Within HSE06+D3, CuAs2O6 in P-1 ([010] axis strained uniaxially by -0.8%) is found to have a largest spin moment on one atom of 0.723 μB, an energy relative to the unstrained cell of 0.476 meV/atom and a uniaxial stress, positive in tension of -1.167 GPa.
CSe2 in R-3c was studied in hybrid DFT (HSE06), where its calculated smallest direct gap equals 2.985 eV.
Within PBEsol+DMFT, Fe2NiZnC in P4/mmm (on the lattice of Fe2NiZnN) is found to have a largest lasting moment of a d shell in the paramagnet of 1.133 μB, a largest instantaneous moment of a d shell of 1.977 μB and a mass enhancement of the quasiparticles of 2.783.
Within rev-vdW-DF2, Mg3SiS2F6 in P-3m1 is found to have a calculated smallest direct gap of 3.533 eV.
PbSn5Se6 in C2/m was studied in PET-OMAD-S (machine-learned potential), where its volume equals 26.6 Å³/atom.
Na4TlCl5 in Immm was studied in vdW-DF-cx (remark: doubtful), where its hole mass (harmonic mean over directions) equals 0.717 m_e.
Within hybrid DFT (HSE06), In2TiSe3 in P21/m (on the lattice of In2HfSe3) is found to have a calculated smallest direct gap of 0.463 eV.
Within DFT (PBEsol), PbCuSc in P63mc (remark: without LO-TO splitting) is found to have a highest zone-center phonon of 236 cm-1.
RuO4 in C2/c (under an applied pressure of 1 GPa) was studied in DFT-LDA, where its calculated band gap equals 2.35 eV.
Al5Ni2Hf in I4/mmm (ε_biax = -4.5% in the (001) plane) was studied in HSE12s, where its calculated band gap equals 0.00 eV.
Zn4HgCd3Se8 in R3m (under an applied pressure of 3 GPa) was studied in DFT (r2SCAN), where its volume equals 24.6 Å³/atom.
Within CAM-B3LYP, Sn2Mo15Se19 in R-3c (ε_biax = -3% in the (0001) plane) is found to have a volume of 22.5 Å³/atom.
CdPd in Pm-3m (fixed PdIn cell) was studied in hybrid DFT (HSE06), where its density of states within about 0.2 eV of the Fermi level equals 0.352 states/eV per atom.
AlAgGeO4 in I-4 (ε_biax = +2.4% in the (001) plane) was studied in CHGNet 0.3.0 (machine-learned potential), where its energy relative to the unstrained cell equals 2.916 meV/atom and its mean in-plane stress, positive in tension equals 1.321 GPa.
CO2 in Cmce was studied in DFT-LDA, where its bulk modulus equals 16 GPa. Experiment gives CO2 (I, Pa-3) a bulk modulus of 6.1 GPa.
Within DFT (r2SCAN), PdYbAs in P-62m (under an applied pressure of 6 GPa) (remark: doubtful: two programs disagree under PBEsol) is found to have a lattice constant a of 6.701 Å, a lattice constant c of 4.129 Å, a mean distance to the nearest neighbour of 2.680 Å and a shortest distance from Pd to its first shell of neighbours of 2.597 Å. Measurements on PdYbAs (hexagonal ZrNiAl-type, P-62m) at ambient pressure find a = 6.963, c = 3.917 Å (4 K, powder neutron diffraction).
ZrVCN in P4mm was studied in DFT (r2SCAN), where its density equals 6.401 g/cm³, its mean distance to the nearest neighbour equals 2.084 Å, its lattice constant a equals 3.140 Å, its lattice constant c equals 8.852 Å and its mean distance from the V site to its 6 nearest neighbours equals 2.189 Å.
Within RPA@r2SCAN, MoSnNa2N4 in I-4 is found to have a formation energy of -0.19 eV/atom.
ZnHg3Mg2S6 in P3m1 was studied in TASK, where its electron effective mass equals 0.21 m_e.
Cu2ScHfSi2 in P21/m (ε_biax = +1.2% in the (100) plane) was studied in DFT (r2SCAN), where its volume equals 15.5 Å³/atom.
Within SOGGA, Cs2MgSi in Cmcm is found to have a volume of 39.5 Å³/atom.
YMnNiGe2 in I-4m2 was studied in DFT-LDA, where its magnetic moment equals 0.42 μB/atom.
ordered Sn0.625Ge0.375O in P4mm (ε_biax = +1.5% in the (001) plane) was studied in rev-vdW-DF2, where its volume equals 16.8 Å³/atom.
SnIn4C2Te in P-6m2 was studied in TPSS (remark: doubtful: it includes the strain energy of another functional's geometry), where its formation energy equals 0.58 eV/atom.
C38H40Cl6N6O2S2 in P-1 (under an applied pressure of 1 GPa) was studied in DD-r2SCANH, where its calculated smallest direct gap equals 1.157 eV.
Within PET-MAD-S 1.6 (machine-learned potential), PtP in R-3m (ε_biax = -1.5% in the (0001) plane) is found to have an energy relative to the unstrained cell of 4.725 meV/atom and a mean in-plane stress, positive in tension of -2.787 GPa.
C9H7N5 in P-1 (under an applied pressure of 4.5 GPa) was studied in r2SCAN+D3(BJ), where its electron effective mass equals 2.65 m_e.
PdPtNi4B2 in Amm2 was studied in DFT (r2SCAN), where its volume equals 10.3 Å³/atom.
MnKFrF5 in Pmmm ([001], [100] shear strain component = +3.6%) was studied in M05-2X, where its calculated band gap equals 9.50 eV.
Within DFT (r2SCAN), Co2Ag3Ir3 in Amm2 is found to have a density of states within about 0.2 eV of the Fermi level of 0.718 states/eV per atom, a spin polarisation near the Fermi level of -18.51 % and a largest spin moment on one atom of 2.049 μB.
Ti2Sn in P63/mmc was studied in SevenNet-0 (machine-learned potential), where its bulk modulus equals 112 GPa.
Within rMS-RPBEl, CaPt3Si2 in P6/mmm is found to have a density of states within about 0.2 eV of the Fermi level of 0.460 states/eV per atom.